Simulation summary

LDA predicts that a 2D form of monoclinic BiSb5Se2Te7 [Cm] (2 layers thick) (remark: doubtful) has a VBM depth below vacuum of 5.06 eV.
PBEsol gives a (11-20)-oriented surface of trigonal ordered Ga0.5Al0.5P [P3m1] (slab thickness = 7.7 Å) a VBM depth below vacuum of 5.71 eV.
PBEsol gives the (001) surface of rutile TiO2 [P42/mnm] (7.4 Å film) a VBM depth below vacuum of 5.70 eV. As measured, it has an ionisation energy of 7.57 eV (single crystal, (001) face, UPS work function plus XPS valence-band edge).
PBEsol predicts that the (11-20) surface of CdHgZnS3 [P3m1] (4.0 Å film) has a VBM depth below vacuum of 5.91 eV.
LAK predicts that the (001) surface of PtSnS [P213] (12.2 Å film) has a VBM depth below vacuum of 4.49 eV.
PBEsol gives a 2D form of ordered As2Te0.5Se2.5 (remark: doubtful) a VBM depth below vacuum of 5.00 eV.
HSE03 gives a (1 0 0)-oriented surface of orthorhombic CK [Immm] (slab thickness = 4.7 Å) a VBM depth below vacuum of 4.32 eV.
r2SCAN predicts that a (001) film of CaMoO4 (about 8 Å thick) has a VBM depth below vacuum of 7.79 eV.
rev-vdW-DF2 predicts that a 2D form of orthorhombic CrOCl (chromium(III) oxide chloride) [Pmmn] (2 layers thick) has a VBM depth below vacuum of 5.80 eV.
revPBE predicts that the (010) surface of In3Al2GaP3As3 [Cm] (6.1 Å film) has a VBM depth below vacuum of 5.05 eV.
RPBE gives a (0 0 1)-oriented surface of tetragonal O4RuW [P-421m] (slab thickness = 17.0 Å) a VBM depth below vacuum of 5.19 eV.
PBE+D3 gives a (11-20)-oriented surface of trigonal AlClCuN [P3m1] (slab thickness = 6.5 Å) a VBM depth below vacuum of 5.15 eV.
LDA gives a (1 0 0)-oriented surface of tetragonal Li2CaSiO4 (lithium calcium orthosilicate) [I-42m] (slab thickness = 10.1 Å) (remark: doubtful: the cell may not be fully relaxed) a VBM depth below vacuum of 7.03 eV.
HSE06 gives a (11-20)-oriented surface of trigonal Mg2N2Sr [P-3m1] (slab thickness = 5.5 Å) a VBM depth below vacuum of 3.76 eV.
MS2 gives a (0 0 1)-oriented surface of tetragonal HLi4P [I41/a] (slab thickness = 12.1 Å) a VBM depth below vacuum of 3.46 eV.
PBE predicts that a (0001)-oriented surface of t-tellurium (slab thickness = 11.9 Å) has a VBM depth below vacuum of 5.35 eV. As measured, Te (P3121) has an ionisation energy of 4.9 eV (photoemission threshold).
PBE+D3(BJ) gives a 2D form of monoclinic BeS2Sn [Cm] (layer count 1) (remark: doubtful) a VBM depth below vacuum of 5.90 eV.
PBEsol gives a (1 1 0)-oriented surface of cubic zinc telluride (slab thickness = 6.6 Å) a VBM depth below vacuum of 5.31 eV. Experimentally, it has an ionisation energy of 5.76 eV ((110) face).
LDA gives a sheet of 3R-MoS2 [R3m] (2 layers) (remark: doubtful) a VBM depth below vacuum of 5.54 eV. When MoS2 (2H monolayer, P63/mmc) is measured, the ionisation energy is 6.02 eV (monolayer, UPS).
PBE+D3(BJ) gives a (11-20)-oriented surface of rhombohedral ordered Cd0.5Zn0.5S0.5Se0.5 [R3m] (slab thickness = 4.1 Å) a VBM depth below vacuum of 5.93 eV.
PBEsol predicts that a (0 1 0)-oriented surface of orthorhombic ordered Sn0.5Si0.5O2 [Cmmm] (slab thickness = 12.9 Å) has a VBM depth below vacuum of 7.32 eV.
r2SCAN+rVV10 predicts that a (10-10)-oriented surface of WZ indium(III) arsenide (slab thickness = 3.7 Å) has a VBM depth below vacuum of 5.28 eV. Measurements on InAs (F-43m) find an ionisation energy of 5.3 eV (photoemission threshold).
PBE predicts that a 2D form of Ge4H has a VBM depth below vacuum of 4.34 eV.
PBE+D3(BJ) predicts that a (1 1 0)-oriented surface of tiemannite (mercuric selenide) (slab thickness = 6.6 Å) has a VBM depth below vacuum of 5.29 eV. In the lab, HgSe (F-43m) shows an ionisation energy of 5.8 eV (photoelectric threshold).